First-principles data

Task: estimate the r²SCAN result for beta-Mn-type Pd3Ag2S.
Answer: lattice constant a 7.288 Å, density 9.732 g/cm³, mean distance to the nearest neighbour 2.453 Å and shortest distance between two atoms 2.303 Å
Experimentally, it has a = 7.229 Å (single crystal, 293 K, single-crystal X-ray diffraction) and a density of 9.9 g/cm³ (coldwellite, calculated from X-ray cell).